First-principles data

carbon (C), 2D sheet, uniaxial strain of -0.5% in the sheet plane, transverse to the shortest primitive vector by AIREBO (force field) (remark: without LO-TO splitting) => top optical phonon 1805 cm⁻¹
orthorhombic tin(IV) oxide (SnO2) (C222_1) by PBE (remark: without LO-TO splitting) => top optical phonon 843 cm⁻¹ [observed: SnO2 (P42/mnm): highest zone-centre phonon = 781 cm⁻¹ (Raman)]
NaCl-type caesium chloride, at 2 GPa by LAK (remark: without LO-TO splitting) => top optical phonon 139 cm⁻¹ [observed: CsCl (Pm-3m): highest zone-centre phonon = 101 cm⁻¹ (film, far-infrared transmission)]
orthorhombic MoS9W2 (Cmmm) by PET-MAD-S 1.6 (machine-learned potential) (remark: without LO-TO splitting) => top optical phonon 448 cm⁻¹
ceria (CeO2) (Fm-3m), +1.5% shear strain between [110] and [001] by PBE (remark: without LO-TO splitting) => top optical phonon 417 cm⁻¹ [observed: unstrained CeO2 (cubic fluorite, Fm-3m): highest zone-centre phonon = 464 cm⁻¹ (ceramic, 300 K, Raman scattering)]
ZrTi7N4 (Amm2), -1% uniaxial strain along [001] by PET-MAD-S 1.6 (machine-learned potential) (remark: without LO-TO splitting) => top optical phonon 650 cm⁻¹
Mg2ZrTiO6 (I4mm) by PBEsol (remark: without LO-TO splitting) => top optical phonon 835 cm⁻¹
ZnSiN2 (R3m), -1.2% biaxial strain in the (0001) plane by LDA (remark: without LO-TO splitting) => top optical phonon 1035 cm⁻¹
RuCuAl2 (P4/mmm) by PBEsol (remark: without LO-TO splitting) => top optical phonon 412 cm⁻¹
ferroelectric sodium nitrite, [001]–[100] shear strain: +1.5% by PBEsol (remark: without LO-TO splitting) => top optical phonon 1343 cm⁻¹ [observed: unstrained NaNO2 (ferroelectric, Imm2): highest zone-centre phonon = 1320 cm⁻¹ (298 K, nu1 internal mode, A1; only TO frequencies listed)]
tungstenite (tungsten(IV) sulfide) (P6_3/mmc), [11-20] axis strained uniaxially by -0.75% by SevenNet-l3i5+D3(BJ) (machine-learned potential) (remark: without LO-TO splitting) => top optical phonon 440 cm⁻¹ [observed: unstrained WS2 (P63/mmc): highest zone-centre phonon = 438.3 cm⁻¹ (powder, 300 K, infrared reflectance)]
trigonal Fe2MnNi (P3m1) by MEAM (force field) (remark: without LO-TO splitting) => top optical phonon 258 cm⁻¹